Calculated properties

ScRh3 (P63/mmc) | HSE06 | atomic volume 15 Å³/atom; vs lab value: ScRh3 (Pm-3m): volume = 14.83 Å³/atom (diffraction)
Y2HfTi3Ir4 (C222), -1.6% uniaxial strain along [100] | r²SCAN | distance from hafnium to the furthest atom in its first coordination sphere 2.611 angstrom | average strain perpendicular to the loading direction 0.555 %
Na4Pt2S2TeSe (Cm) | PBEsol | heat of formation -0.8 eV per atom
Ta (Im-3m), +2.4% uniaxial strain along [111] | r²SCAN | atomic volume 18 Å³/atom; vs lab value: unstrained Ta (Im-3m): volume = 18.06 Å³/atom (diffraction)
Ti2In (Cmcm), (001) plane strained biaxially by -2.25% | r²SCAN | near-Fermi-level density of states (DOS, window half-width ≈ 0.2 eV) 0.792 states/eV per atom | elastic strain energy 15.86 meV per atom | avg. in-plane stress (+ = tension) -6.512 GPa
InGa3Sb4 (I-42m) | PBEsol | heat of formation -0.1 eV per atom
MgSc2Se4 (I-42m) | GAM | minimum optical phonon frequency ω_min at the Γ point (imaginary modes negative) 66.73 cm^-1 | orientationally averaged electronic relative permittivity εr,∞ 5.178 | orientationally averaged refractive index in the long-wavelength limit 2.276 | refractive index difference ne − no -0.163
Ti2ZnSi (P4/mmm) | r²SCAN | electrical resistivity at 300 K 18 μΩ-cm